With DFT-LDA, we obtain for SnSi2O6 (C222) (at 2.5 GPa) a volume of 15.4 Å³ per atom.
Calculations on YNbO4 (P-4m2) (at 8 GPa) with GGA-PBE yield a volume of 11.1 Å³ per atom. Experiment gives YNbO4 (C2/c) at ambient pressure a volume of 12.22 Å³/atom (diffraction).
Calculations on AuSiAs (F-43m) with GGA-PBE yield a volume of 20.7 Å³ per atom.
With r²SCAN+D3(BJ), we obtain for CdTe (uniaxial strain ∥ [111]: -0.5%) a volume of 34.2 Å³ per atom. Experimentally, unstrained CdTe (F-43m) has a volume of 34.01 Å³/atom (diffraction).
With GGA-PBEsol, we obtain for Ge2SSe3 (C2) (-1.2% biaxial strain in the (001) plane) a volume of 25.7 Å³ per atom.
With MACE-MPA-0 (machine-learned potential), we obtain for RbLiF2 (C2/c) a volume of 16.9 Å³ per atom. In the lab, RbLiF2 (C2/c) shows a volume of 15.92 Å³/atom (diffraction).
With PBE+D3(BJ), we obtain for Mg2H2GeO5 (Imm2) a volume of 12.5 Å³ per atom.
Calculations on AlW3 (R-3m) with GGA-PBE yield a volume of 15.8 Å³ per atom.
With DFT-LDA, we obtain for SnGe (P6_3mc) a volume of 28.2 Å³ per atom.
With PET-MAD-S 1.6+D3(BJ) (machine-learned potential), we obtain for Rb2AgInCl6 double perovskite (Fm-3m) a volume of 27.7 Å³ per atom.
With DFT-LDA, we obtain for HfZr (R-3m) a volume of 21.1 Å³ per atom.
With MACE-MPA-0 (machine-learned potential), we obtain for Hg4SSeTe2 (P3m1) a volume of 33.0 Å³ per atom.
Calculations on NiBN2 (P-6m2) with rVV10 yield a volume of 11.7 Å³ per atom.
With GGA-PBE, we obtain for HfZrO4 (Pc) (at 4 GPa) a volume of 11.6 Å³ per atom.
Calculations on Hf3ZrO8 (P-4m2) with GGA-PBE yield a volume of 11.3 Å³ per atom.
Calculations on h-ScN (P63/mmc) with PET-MAD-S 1.6 (machine-learned potential) yield a volume of 13.3 Å³ per atom. Experimentally, ScN (Fm-3m) has a volume of 11.39 Å³/atom (diffraction).
Calculations on Al8P7As (Pmm2) (uniaxial strain ∥ [010]: -1%) with GFN1-xTB (tight binding) yield a volume of 21.3 Å³ per atom.
Calculations on VMoN2 (P63/mmc) with PET-OMat-S (machine-learned potential) yield a volume of 9.3 Å³ per atom.
With AM05, we obtain for MnP-type PdGe (Pnma) a volume of 15.9 Å³ per atom. Experimentally, it has a volume of 15.75 Å³/atom (diffraction).
Calculations on Ga8P3As2Sb3 (Pm) (-1.2% biaxial strain in the (100) plane) with DFT-LDA yield a volume of 23.0 Å³ per atom.
With vdW-DF-cx, we obtain for WMoSe6 (Amm2) a volume of 23.9 Å³ per atom.
With PET-OMat-S (machine-learned potential), we obtain for Ti3Pd3Ga2B (Amm2) a volume of 14.6 Å³ per atom.
With PBE+D3(BJ), we obtain for TaWS2Se2 (P-6m2) a volume of 19.3 Å³ per atom.
Calculations on Ge with revPBE yield a volume of 24.3 Å³ per atom. Measurements on Ge (Fd-3m) find a volume of 22.64 Å³/atom (298 K, diffraction).